Calculated properties

| Crystal | Space group | System | Functional | Volume [Å³ per atom] | measured |
|---|---|---|---|---|---|
| cubic NiCu | No. 221 | - | PET-OMat-S (machine-learned potential) | 11.2 | - |
| orthorhombic HfW2TiO8 | No. 65 | ε_[001] = +1%, uniaxial | DFT (PBEsol) | 11.3 | - |
| CoCu | P2/m | - | DFT (PBE) | 11.4 | - |
| orthorhombic ZrSi2O6 | No. 21 | - | PET-MAD-S 1.6 (machine-learned potential) | 17.0 | - |
| tetragonal SnSiO4 | No. 113 | - | rigid-ion Morse (force field) | 10.1 | - |
| trigonal Al2NP | No. 156 | (0001) in-plane biaxial strain of -1.5% | DFT (r2SCAN) | 14.6 | - |
| trigonal Si2GeSn | No. 156 | external pressure of 1 GPa | GFN1-xTB (tight binding) | 24.6 | - |
| monoclinic In4As3Sb | No. 8 | - | DFT (PBEsol) | 29.8 | - |
| monoclinic Pb2STe | No. 5 | - | SevenNet-0 (machine-learned potential) | 31.4 | - |
| fcc aluminum | - | - | DFT (PBEsol) | 16.2 | volume 16.60 Å³/atom (diffraction) |
| cubic Nb3TiO8 | No. 215 | - | MACE-MPA-0 (machine-learned potential) | 10.8 | - |
| bcc iron | No. 229 | - | DFT (r2SCAN) | 11.7 | volume 11.78 Å³/atom (diffraction) |
| trigonal HgMg3S2Se2 | No. 156 | (11-20) in-plane biaxial strain of -3% | DFT (PBEsol) | 24.4 | - |
| orthorhombic TmMnB4 | No. 55 | - | DFT (PBE) | 9.3 | - |
| CoAgAlSb | Pmn21 | - | DFT (PBE) | 17.2 | - |
| monoclinic Mo4As3P | No. 5 | (100) in-plane biaxial strain of -1% | DFT (LDA) | 15.0 | - |
| CdAl2Se4 | Fd-3m | - | DFT (r2SCAN) | 22.9 | CdAl2Se4 (I-4): volume 25.20 Å³/atom (diffraction) |
| monoclinic Y2ScInN4 | No. 12 | - | DFT (PBE) | 13.5 | - |
| SrRuO3 | Pnma | +2.4% biaxial strain in the (100) plane | PET-OMat-S (machine-learned potential) | 12.7 | unstrained SrRuO3 (Pnma): volume 12.08 Å³/atom (diffraction) |
| Hg2SSe | P3m1 | - | WC | 27.9 | - |
| tetragonal tantalum tetratelluride (TaTe4) | No. 124 | - | DFT (PBE) | 30.6 | TaTe4 (P4cc): volume 28.89 Å³/atom (diffraction) |
| cubic Sn8Ge7C | No. 216 | - | PET-OMat-S (machine-learned potential) | 28.1 | - |
| HfSn3S8 | R-3m | - | PW91 | 24.6 | - |
| CsCl-type YZn | - | - | DFT (PBE) | 22.9 | volume 22.56 Å³/atom (diffraction) |